According to DFT-r2SCAN, Gd4CN2Se (P2_1/m) has an atomic volume of 18 Å³/atom.

According to DFT-r2SCAN, AlCa2AsO6 (R-3) has a total magnetic moment per atom of 0.0 μB per atom.

According to r2SCAN+rVV10, TaLi3S4 (P-43m) has an atomic volume of 27 Å³/atom.

According to r2SCAN+U+rVV10, CoLi2Cl4 (Cmmm) has a total magnetic moment per atom of 0.0 μB per atom. Measurements on it find a saturation moment per atom of 0.34 μB (powder, in a saturating field, 2.5 K, SQUID magnetisation at 70 kOe).

At the G₀W₀@r2SCAN level, BaSi2O5 (Pmn2_1) shows a calculated difference between the direct and fundamental G0W0 band gaps without excitonic effects of 0.17 eV.

According to DFT-r2SCAN, RuBiF6 (R-3) has a total magnetic moment per atom of 0.0 μB per atom.

At the DFT-r2SCAN level, VCo2LiS4 (Fmm2) shows a total magnetic moment per atom of 0.0 μB per atom.

At the DFT-r2SCAN level, MnNiF6 (R-3) shows a bulk modulus B of 40 GPa.

At the r2SCAN+U level, RbCrCl3 (P4/mbm) shows a calculated Eg^dir of 1.02 eV.

At the DFT-PBE level, Ag2O (P-3m1) shows an atomic volume of 15 Å³/atom. When Ag2O (Pn-3m) is measured, the volume is 17.50 Å³/atom (diffraction).

According to r2SCAN+rVV10, Ge2Sb2Te5 (P3m1) has a ΔHf of -0.1 eV per atom. Experiment gives Ge2Sb2Te5 (layered tetradymite-like, P-3m1) a formation enthalpy of -96.16 kJ/mol (298 K, silver-saturated, extrapolated from 455-505 K, EMF of galvanic cells).

At the DFT-r2SCAN level, HfNaI5 (Pnna) shows a ΔHf of -1.2 eV per atom.

According to r2SCAN+rVV10, TaLiOCl4 (C2/c) has a mass per unit volume of 3.96 g/cm3, an energy relative to competing phases of 40 meV/atom and an atomization energy per atom of 4.64 eV per atom.

At the DFT-r2SCAN level, YTc2 (P63/mmc) shows a mass per unit volume of 8.60 g/cm3, an energy relative to competing phases of -135 meV/atom, an atomization energy per atom of 5.72 eV per atom and a total density of states (TDOS) at EF of 1.14 per eV per atom.

At the r2SCAN+U level, WCrO3F3 (P1) shows a modulus of elasticity in shear of 52.4 GPa and a Young's modulus of elasticity of 102 GPa.

According to DFT-PBE, Ni9Li4B6 (C222) has a total magnetic moment per atom of 0.0 μB per atom.